Computed values

Crystal	Symmetry	Case	Method	Remark	Result	experimental value
Ti3P-type Ta<sub>3</sub>Si	-	-0.8% [001] uniaxial strain	r²SCAN	-	mean transverse strain 0.230 %	-
tetragonal SiS2	I-42d	+1.5% biaxial strain in the (001) plane	DFT-LDA	-	volume 21.0 Å³ per atom	unstrained SiS2 (I-42d): volume 21.34 Å³/atom (diffraction)
Ta<sub>3</sub>Zr<sub>2</sub>N<sub>5</sub>	No. 166	-	GGA-PBE	-	density of states within about 0.2 eV of the Fermi level 0.404 states/eV per atom	-
WAl<sub>4</sub>	No. 8	+0.5% equibiaxial strain in (010)	GGA-PBE	doubtful	density of states within about 0.4 eV of the Fermi level 0.285 states/eV per atom	-
KSnO<sub>3</sub>	No. 99	-	DFT-LDA	-	density of states within about 0.2 eV of the Fermi level 0.988 states/eV per atom	-
Ag<sub>2</sub>Cu<sub>3</sub>InSn<sub>2</sub>	No. 6	at p = 3 GPa	r²SCAN	-	lattice constant a 5.314 Å; lattice constant b 4.151 Å; lattice constant c 6.370 Å; density 9.036 g/cm³; mean distance to the nearest neighbour 2.629 Å; shortest distance from In to its first shell of neighbours 2.708 Å	-
TaNb	Cmmm	+2.25% shear strain between [010] and [001]	r²SCAN	-	density of states within about 0.2 eV of the Fermi level 1.345 states/eV per atom; mean Fermi velocity 5.505 10⁵ m/s; energy relative to the unstrained cell 1.644 meV/atom; shear stress 1.356 GPa	-
body-centered cubic Au	-	-	GGA-PBE	-	volume 18.0 Å³ per atom	Au (Fm-3m): volume 16.88 Å³/atom (293 K, diffraction)
PdNiSi<sub>2</sub>	No. 11	-	revPBE	doubtful: it includes the strain energy of another functional's geometry	energy of formation -0.43 eV per atom	-
LaYO<sub>3</sub>	No. 167	-	GGA-PBE	doubtful	mean electron mass 0.65 electron masses	-
LiAlCl<sub>4</sub>	-	two-dimensional (2D) nanosheet, using the LiGaCl<sub>4</sub> cell parameters	r²SCAN	-	electron affinity 2.82 eV	-
PdTe<sub>2</sub>	No. 205	-	GGA-PBE	-	volume 24.9 Å³ per atom	PdTe2 (P-3m1): volume 23.90 Å³/atom (113 K, diffraction)
rutile SnO<sub>2</sub>	-	at p = 5 GPa	GGA-PBEsol	without LO-TO splitting	top optical phonon 764 cm⁻¹	SnO2 (rutile, P42/mnm) at ambient pressure: highest zone-centre phonon 779.5 cm⁻¹ (powder, 80 K, Raman spectroscopy)
MgCd<sub>2</sub>ZnSe<sub>4</sub>	No. 82	-	GGA-PBEsol	doubtful: it includes the strain energy of another functional's geometry	energy of formation -0.74 eV per atom	-
WRuIrCo	Pmmm	-1.5% uniaxial strain along [100]	optB88-vdW	-	density of states within about 0.2 eV of the Fermi level 0.533 states/eV per atom; mean Fermi velocity 4.662 10⁵ m/s; energy relative to the unstrained cell 3.211 meV/atom; uniaxial stress, positive in tension -5.128 GPa	-
InGa<sub>5</sub>N<sub>6</sub>	No. 8	-1% equibiaxial strain in (001)	SevenNet-l3i5 (machine-learned potential)	-	energy relative to the unstrained cell 2.235 meV/atom; mean in-plane stress, positive in tension -2.913 GPa	-